First-principles data

Nb-Mo compound NbMo$_{3}$ (P4/mmm) / LAK / theoretical energy gap: 0.00 eV
B4 MgO / r²SCAN / Tr(κ$_{L}$)/3 at room temperature: 112.6 W m-1 K-1 / lattice thermal conductivity κ$_{⊥}$ (normal to c) at room temperature: 103.7 W m-1 K-1 / c-axis lattice thermal conductivity at room temperature: 130.4 W m-1 K-1 / Tr(κ$_{L}$)/3 at room temperature with zero isotopic mass variance: 125.2 W m-1 K-1; vs measured: MgO (Fm-3m): thermal conductivity = 53 W/(m K) (300 K, time-domain thermoreflectance), thermal conductivity = 37.7 W/(m K) (298 K), thermal conductivity = 36 W/(m K) (filler material)
Ba2GaVO6 (Fm-3m) / PET-MAD-S 1.6 (machine-learned potential) / atomic volume: 12.3 Å^3/atom
CsRbLi2Zn2O4 (C222), +1% uniaxial strain along [001] / r2SCAN+D3(BJ)-ATM (remark: without LO-TO splitting) / maximum zone-center phonon frequency (no LO-TO splitting): 565 cm^-1
sodium selenide NaSe (P$\bar{1}$) / PET-OMat-S+D3(BJ) (machine-learned potential) / atomic volume: 26.2 Å^3/atom
cesium niobium sulfide CsNbS$_{2}$ (P$\bar{6}$m2) / PET-MAD-S 1.6 (machine-learned potential) / VRH shear modulus G: 44.75 GPa / E$_{VRH}$: 112.2 GPa / elastic modulus C$_{11}$: 145.5 GPa / elastic modulus C$_{12}$: 49.89 GPa / elastic modulus C$_{13}$: 31.59 GPa / elastic modulus C$_{33}$: 164.9 GPa
tantalum titanium silicide TaTiSi$_{4}$ (Cm) / PET-MAD-S 1.6 (machine-learned potential) / atomic volume: 15.9 Å^3/atom
ordered Pd$_{2}$In$_{0.5}$Ga$_{0.5}$Al$_{2}$ (C2/m), under an applied pressure of 3 GPa / r²SCAN / density of states within about 0.2 eV of the Fermi energy: 0.234 states/eV per atom
ordered Mg$_{0.4}$Zn$_{0.4}$Cd$_{0.2}$S (Cm) / HSE (remark: doubtful: it includes the strain energy of another functional's geometry) / ΔH$_{mix}$ relative to Mg$_{2}$Zn$_{3}$S$_{5}$ (Imm2) and Mg$_{2}$Cd$_{3}$S$_{5}$ (Imm2): 3.977 meV per atom
Sr-Y-Cd compound SrYCd$_{4}$ (I$\bar{4}$m2) / GGA-PBEsol / lowest zone-center optical phonon frequency (negative if imaginary): 33.32 cm^-1
TiPdPtIn (F-43m) / r2SCAN+D3(BJ)-ATM+SOC / E$_{f}$: -0.72 eV atom⁻¹
Y-Zr-In compound YZrIn$_{4}$ (F$\bar{4}$3m) / rSCAN / density of states within about 0.2 eV of the Fermi energy: 0.492 states/eV per atom
indium gallium selenide InGaSe$_{3}$ (P6$_{3}$/mmc) / GGA-PBEsol / E$_{f}$: -0.37 eV atom⁻¹
Pt-Ru compound PtRu$_{3}$ (Pm$\bar{3}$m) / GGA-PBEsol / atomic volume: 13.7 Å^3/atom
BaSr$_{2}$Tl$_{3}$S$_{3}$Cl$_{3}$ (Cm), (001)-plane biaxial strain: +2% / GGA-PBEsol / theoretical smallest direct gap: 2.415 eV
D022 TiAl$_{3}$ (I4/mmm) / r²SCAN (remark: without LO-TO splitting) / maximum zone-center phonon frequency (no LO-TO splitting): 361 cm^-1
BeHg$_{4}$STe$_{4}$ (Imm2) / r2SCANh / atomic volume: 30.3 Å^3/atom
Mo2Ge (P4/nmm), on the lattice of Ti2Ge / GGA-PBEsol / lowest zone-center optical phonon frequency (negative if imaginary): 98.84 cm^-1
Ag-Cu compound Ag$_{2}$Cu (P4/mmm) / GGA-PBEsol / density of states within about 0.2 eV of the Fermi energy: 0.282 states/eV per atom / direction-averaged ω$_{p}$: 8.652 eV / intraband plasma energy for polarisation parallel to the basal plane: 8.671 eV / c-axis Drude plasma frequency: 8.613 eV / mean ρ$_{0}$ × λ over crystal directions: 8.175 10⁻¹⁶ Ω m² / ρλ perpendicular to the c-axis: 7.981 10⁻¹⁶ Ω m²
Zr-Au-Ga compound ZrAuGa (F$\bar{4}$3m) / LDA / hole conductivity effective mass (directional harmonic mean): 0.270 mₑ / VRH shear modulus G: 56.15 GPa / E$_{VRH}$: 148.8 GPa / elastic modulus C$_{11}$: 194.9 GPa / elastic modulus C$_{12}$: 114.9 GPa
ordered AuGe$_{0.5}$Si$_{0.5}$S$_{2}$ (Fmm2) / r²SCAN / atomic volume: 21.0 Å^3/atom
Pd2CdCu3 (P4/mmm) / HSE / theoretical energy gap: 0.00 eV
ordered In$_{0.75}$Al$_{0.25}$As$_{0.75}$Sb$_{0.25}$ (R3m) / HSE / E$_{f}$: -0.33 eV atom⁻¹
Ba$_{2}$MgS$_{2}$Br$_{2}$ (I4/mmm) / BLYP+D3(BJ) / hole conductivity effective mass (directional harmonic mean): 0.804 mₑ / VRH shear modulus G: 18.60 GPa / E$_{VRH}$: 48.47 GPa / elastic modulus C$_{11}$: 80.13 GPa / elastic modulus C$_{12}$: 27.44 GPa